{"compound": "AlAs8Ga7", "space_group": "Cm, monoclinic", "system": "(100) biaxial strain, ε = -2%", "method": "HSE06@PBE", "calculated minimum direct energy gap [eV]": 1.113}
{"compound": "SnSi5C6", "space_group": "R3", "system": "+1.6% biaxial strain in the (0001) plane, other dimensions held", "method": "HSE06@PBE", "calculated minimum direct energy gap [eV]": 3.742}
{"compound": "KLiSe", "space_group": "P4/nmm", "system": "+1.6% uniaxial strain along [100], other dimensions held", "method": "GW (G0W0@PBE)", "calculated minimum direct energy gap [eV]": 4.192}
{"compound": "spinel CdGa2O4", "space_group": "Fd-3m", "method": "PBE0@PBE", "calculated minimum direct energy gap [eV]": 4.007, "measured": "band gap 3.5 eV (powder, diffuse reflectance)"}